tetragonal Lu₂YCu (P4/mmm, #123) by r2SCAN meta-GGA → volume 25.3 Å³/atom
FeB-type HfB (Pnma) by r²SCAN+rVV10 → volume 12.8 Å³/atom
monoclinic Ru₃Rh₃Ge₈ (C2, #5) by r²SCAN, from the Fermi surface → mean plasma frequency 2.01 eV
Y3HgInBr12 (C2) by r²SCAN+rVV10 with independent particles and HSE06's gap → electronic permittivity by independent particles 3.81, limiting solar efficiency of a film 500 nm thick 9.6 %
monoclinic HgIn₂Se₄ (Pc, #7) by r²SCAN+rVV10 → hole mass in the heaviest direction 1.42 mₑ, holes' distance to the next band at their edge 0.04 eV, electrons' least distance to the next band, among the states near their edge 0.84 eV, holes' least distance to the next band, among the states near their edge 0.00 eV, distance from the electrons' edge to the other spin's 0.00 eV, distance from the holes' edge to the other spin's 0.00 eV
cubic Li₂AuSb (F4̄3m, #216) by r2SCAN meta-GGA → density 7.85 g/cm³, energy above competing phases 5 meV/atom, cohesive energy 2.86 eV/atom, states at Fermi level 0.05 per eV per atom
CsCaSb (P63/mmc) by r²SCAN+rVV10 → net moment 0.00 μB/atom
cubic Au₃VTe₄ (P4̄3m, #215) by r2SCAN meta-GGA → energy of formation -0.20 eV/atom
Mg2Al2Se4S (P-3m1) by rev-vdW-DF2 → net moment 0.00 μB/atom
CaBeAs2 (P4/nmm) by r²SCAN+rVV10 → volume 18.8 Å³/atom
CdSiP2 (I-42d) by HSE06 hybrid DFT → computed band gap 1.98 eV; vs observed: band gap 2.2 eV
monoclinic Sn₂P₂Se₆ (P2₁/c, #14) by r²SCAN+rVV10 → volume 25.8 Å³/atom; vs observed: volume 25.25 Å³/atom (diffraction)
tetragonal LaRu₂SiP (I4mm, #107) by optB86b-vdW → volume 17.2 Å³/atom
rhombohedral Hf₇Al₆ (R3̄m, #166) by r2SCAN meta-GGA → density 9.54 g/cm³, energy above competing phases 49 meV/atom, cohesive energy 5.49 eV/atom, states at Fermi level 0.43 per eV per atom
Tl4V2O7 (P-3m1) by r2SCAN meta-GGA → volume 18.3 Å³/atom; vs observed: volume 18.17 Å³/atom (293 K, diffraction)
tetragonal InSbO₄ (I4₁md, #109) by r²SCAN+rVV10 → computed band gap 1.18 eV